We ran HSE06@PBE on HfO2 (space group Pca21) (-1.6% uniaxial strain along [010]) and found that its calculated smallest direct gap is 6.532 eV. Experimentally, unstrained HfO2 (monoclinic, P21/c) has a smallest direct gap of 5.61 eV (powder, 300 K, diffuse reflectance).
When monoclinic ordered Sn$_{0.25}$Si$_{0.75}$O$_2$ (space group C2/m) (+1% isotropic strain within the (100) plane) is calculated with rigid-ion Morse (force field), the energy relative to the unstrained cell is 2.837 meV/atom and the mean in-plane stress, positive in tension is 4.909 GPa.
We ran PBE on W3MoO12 (space group I4mm) (+1.5% biaxial strain in the (100) plane, other dimensions held) and found that its calculated band gap is 0.26 eV.
When monoclinic Ni$_3$PdGe$_4$ (space group Pm) is calculated with LAK (remark: doubtful: it includes the strain energy of another functional's geometry), the energy of formation is -0.15 eV/atom.
When trigonal FePtNi (space group P3m1) (+3% isotropic strain within the (0001) plane) is calculated with LDA, the volume is 12.7 Å³/atom.
When rhombohedral ordered NaTa$_{0.5}$Nb$_{0.5}$O$_3$ (space group R$\bar{3}$) is calculated with PBE, the calculated smallest direct gap is 2.323 eV.
We ran PBEsol on Hf2SiGeO8 (space group I-4) (remark: doubtful) and found that its energy of formation is -3.00 eV/atom.
We ran PBE+D3(BJ) on orthorhombic tin(II) oxide (space group Pmn2$_1$) (+3.6% shear deformation between [001] and [100]) (remark: without LO-TO splitting) and found that its top optical phonon is 463 cm-1.
When trigonal In$_2$AlP$_2$As (space group P3m1) (pressurized to 1.5 GPa) is calculated with PBEsol, the volume is 24.0 Å³/atom.
When B2 TiFe is calculated with PBEsol (remark: doubtful), the mean Fermi velocity is 4.111 10⁵ m/s.
We ran CHGNet 0.3.0+D3(BJ) (machine-learned potential) on LaYTaNbO8 (space group P2) (-0.75% biaxial strain in the (001) plane) and found that its volume is 13.0 Å³/atom.
When hexagonal Cr$_2$Ni$_{12}$P$_7$ (space group P$\bar{6}$) is calculated with PBE, the lattice constant a is 9.033 Å and the lattice constant c is 3.418 Å.
When trigonal ordered AlP$_{0.25}$As$_{0.5}$Sb$_{0.25}$ (space group P3m1) (in the unit cell of Ga$_4$PAs$_2$Sb) is calculated with PBEsol (remark: doubtful), the mean electron mass is 0.18 m_e.
When tetragonal ordered Hf$_{0.5}$Ti$_{0.5}$O$_2$ (space group I4$_1$md) is calculated with PBEsol, the calculated smallest direct gap is 2.525 eV.
We ran r2SCAN on TiWO5 (space group I4mm) and found that its volume is 17.4 Å³/atom.
When trigonal Cr$_2$Nb$_2$C$_3$Si (space group P3m1) (-1% isotropic strain within the (0001) plane) is calculated with LDA, the net moment is 0.12 μB/atom.
When rhombohedral ordered AlAs$_{0.5}$Sb$_{0.5}$ (space group R3m) (+0.5% isotropic strain within the (0001) plane) is calculated with PBEsol, the calculated smallest direct gap is 0.388 eV.
When trigonal TaTiCN (space group P3m1) is calculated with PBE (remark: doubtful), the mean Fermi velocity is 3.675 10⁵ m/s.
When trigonal HfMoCN (space group P3m1) (+6.75% shear deformation between [11$\bar{2}$0] and [0001]) is calculated with PBE, the density of states within about 0.2 eV of the Fermi level is 0.380 states/eV per atom, the mean Fermi velocity is 3.803 10⁵ m/s, the energy relative to the unstrained cell is 18.57 meV/atom and the shear stress is 7.942 GPa.
When monoclinic Ge$_2$Si (space group C2/m) (+0.5% isotropic strain within the (001) plane) is calculated with Tersoff (force field), the lowest optical phonon at the zone centre (negative if imaginary) is 141.4 cm⁻¹.
We ran PBEsol on LuScSi2O7 (space group C2) (C2 order with 100% unlike pairs) and found that its volume is 12.0 Å³/atom.
When millerite (nickel sulphide) (space group R3m) is calculated with PBEsol, the lattice constant a is 9.414 Å, the lattice constant c is 3.093 Å, the density is 5.713 g/cm³, the mean distance to the nearest neighbour is 2.212 Å, the shortest distance from Ni to its first shell of neighbours is 2.212 Å and the longest distance from Ni to its first shell of neighbours is 2.489 Å. When NiS (R3m) is measured, a = 9.616, c = 3.152 Å (millerite, 298 K, X-ray diffraction) and the density is 5.5 g/cm³ (rhombohedral).
We ran PBEsol on orthorhombic ordered Si$_{2.5}$Ge$_{0.5}$C$_2$ (space group Imm2) (-0.75% isotropic strain within the (001) plane) and found that its density of states within about 0.2 eV of the Fermi level is 0.098 states/eV per atom, its energy relative to the unstrained cell is 1.694 meV/atom and its mean in-plane stress, positive in tension is -2.619 GPa.
We ran HSE06 on rock-salt CsF (space group Fm-3m) and found that its calculated smallest direct gap is 7.515 eV.